Computed values

compound, symmetry, case, method, remark, result, measured
S2W, P63/mmc, -2% isotropic strain within the (0001) plane, PBE0, -, calculated E_g^dir 3.374 eV, "S2W (P63/mmc): smallest direct gap 1.97 eV (roughly, as the A exciton's energy, at an unstated temperature, by spectroscopic ellipsometry, on exfoliated multilayer flakes)"
MoW2, P-3m1, "biaxially strained by +1.5% in the (0001) plane, cell otherwise fixed", EAM (force field), -, lowest ω_opt(Γ) (< 0 if imaginary) 137.4 1/cm, -
Fe2IrNi5, I4/mmm, external pressure of 16 GPa, optB88-vdW, -, net magnetization 1.12 μ_B/atom, -
PtY2Zn, P4/mmm, -, SevenNet-l3i5 (machine-learned potential), -, V/N 22.4 Å³ per atom, -
Hg4MgSe2Te3, I-4m2, -, DFT (PBEsol), -, formation enthalpy -0.34 eV/atom, -
HfO6Sr2Ti, I4/m, -, MACE-MPA-0 (machine-learned potential), -, V/N 13.1 Å³ per atom, -
cubic perovskite O3PbSn, -, -, DFT (PBEsol), -, electron band mass 0.22 m_e, -
Ge3S5Se, P3m1, on the lattice of Sn3S5Se, PBE+D3(BJ), -, calculated E_g^dir 0.200 eV, -
ordered ZrS1.25Se0.75, P3m1, -, PBE+D3(BJ), doubtful: the gap is so narrow that the bands may be crossed or inverted, calculated bandgap 0.06 eV, -
GeO6SiTi, P2, uniaxial [001] strain of -3.6%, mBJ, -, calculated E_g^dir 5.138 eV, -
Pb2Y, P6/mmm, -, BLYP, -, average Fermi velocity 5.838 10⁵ m/s, -
EuO2Sr, P4/mmm, -, SevenNet-0 (machine-learned potential), -, formation enthalpy -2.77 eV/atom, -
MnFe5Se6, P-3m1, +2.4% biaxial strain in the (0001) plane, HSEsol, -, maximum site-projected spin moment 4.086 μB, -
Co2Si, P-62m, external pressure of 5 GPa, PBE+rVV10L, -, average DOS within approximately ±0.2 eV of the Fermi level 0.837 states/eV per atom; spin polarisation near the Fermi level -42.74 %; maximum site-projected spin moment 1.011 μB, -
NbO6Sr2Ti, P4/mmm, -, r2SCAN meta-GGA, -, V/N 12.6 Å³ per atom, -
CdHgZnSe3, C222, -, Stillinger-Weber (force field), -, "speed of sound (shear waves, polycrystal) 1.962 km/s; elastic Debye temperature θ_D 220.2 K", -
CuSe2, Pa-3, -, PET-OMat-S (machine-learned potential), -, formation enthalpy -0.08 eV/atom, CuSe2 (phase not stated): formation enthalpy -10.3 kcal/mol (298 K)
AlAuSe2, P63/mmc, -, PBEsol+D3, -, electron band mass 0.15 m_e, -
CdS5SeZn5, P3m1, +1% isotropic strain within the (11-20) plane, MACE-MPA-0 (machine-learned potential), -, V/N 22.0 Å³ per atom, -
CsKH6PbO6, R3, -, r2SCAN meta-GGA, -, electron band mass 0.51 m_e, -
fluorite-type GeO2, -, -, DFT (PBEsol), doubtful: it includes the strain energy of another functional's geometry, energy relative to the Fd-3m phase 442.0 meV/atom, -
CdCoF4, Cmmm, -, PBEsol+U, -, maximum site-projected spin moment 2.836 μB, -
CFKO3Sr, P-6m2, uniaxial [0001] strain of +0.75%, r2SCAN meta-GGA, -, "E_strain 0.278 meV/atom; uniaxial stress (+ tensile, − compressive) 0.740 GPa", -
ilmenite BiNaO3, -, [11-20]–[1-100] shear strain: +5.4%, PBE+D3, doubtful, hole effective mass (harmonic mean over directions) 5.337 m_e, -
ordered Mg0.75Zn0.25O, Imm2, uniaxial [100] strain of +1%, rSCAN, -, calculated E_g^dir 3.265 eV, -
Ge2Si4Ta2Ti, C2, -, r2SCAN meta-GGA, -, average DOS within approximately ±0.2 eV of the Fermi level 0.242 states/eV per atom, -
YbS, Fm-3m, on the lattice of YbSe, DFT (PBE), doubtful; without LO-TO splitting, highest optical phonon frequency at Γ 132 1/cm, "unstrained YbS (Fm-3m): zone-centre TO phonon 203 cm⁻¹ (77 K, IR)"
Co3Fe, Cmmm, -, DFT (PBEsol), -, V/N 10.7 Å³ per atom, -
BiCeLi, F-43m, -, PET-OMat-S (machine-learned potential), -, bulk modulus B 47 GPa, -
SrTl, Pm-3m, -, DFT-LDA, -, V/N 30.7 Å³ per atom, volume 32.92 Å³/atom (diffraction)
Ga4Pt, Fmmm, -, PET-OMat-S (machine-learned potential), doubtful: it relaxed to a cell whose proportions differ from the given one's by over 8%, V/N 19.6 Å³ per atom, -
Bi2GeS2Te2, -, nanosheet, HSE06@PBE, -, EA 4.59 eV, -